| Crystal | Symmetry | System | Method | Remark | Result | lab value |
|---|---|---|---|---|---|---|
| monoclinic CsAgPdO2 | C2/m | constrained to the CsKPdO2 lattice | HISS | - | computed band gap 1.21 eV | - |
| tetragonal MgCdPbZnSe4 | I-4 | +2% strain along [110], no Poisson relaxation | DFT-PBEsol | without LO-TO splitting | highest zone-center phonon 255 cm⁻¹ | - |
| tetragonal ordered Ba0.8Sr0.2Te | I4/mmm | - | BLYP | doubtful | electron effective mass 0.40 electron masses | - |
| CaLiSn | I4/mmm | on the lattice of CaLiBi | DFT-HSE06 | - | computed band gap 0.00 eV | - |
| rhombohedral WAu5 | R32 | - | DFT-PBEsol | - | elastic constant C44 17.45 GPa; Poisson's ratio (Hill average) 0.412; longitudinal speed of sound in a polycrystal 3.612 km/s; transverse speed of sound in a polycrystal 1.397 km/s; elastic Debye temperature 184.6 K | - |
| calcite CaCO3 | R-3c | under 2.5 GPa pressure | DFT-PBEsol | - | elastic constant C33 93.83 GPa; elastic constant C44 37.65 GPa; Poisson's ratio (Hill average) 0.340; longitudinal speed of sound in a polycrystal 6.995 km/s; transverse speed of sound in a polycrystal 3.448 km/s; elastic Debye temperature 505.7 K | CaCO3 (R-3c) at ambient pressure: Debye temperature = 495 K (298 K, from elastic constants, sound velocities); CaCO3 (calcite, R-3c) at ambient pressure: C33 = 83.1 GPa (single crystal, 298 K), C44 = 32.65 GPa (single crystal, 298 K), Poisson's ratio = 0.32 (isotropic polycrystalline average), longitudinal speed of sound = 6600 m/s (average for the mineral), transverse speed of sound = 3.421 km/s (298 K, Hill average of single-crystal stiffnesses, ultrasonic pulse) |
| tetragonal Pd2AgZn | P4/mmm | - | AM05 | doubtful | mean Fermi velocity 9.679 10⁵ m/s | - |
| tetragonal SiSe2 | P4_12_12 | - | PET-OMat-S (machine-learned potential) | - | formation energy -0.07 eV per atom | SiSe2 (Ibam): formation enthalpy = -180 kJ/mol, or -0.61 eV/atom (298 K, thermochemical tables) |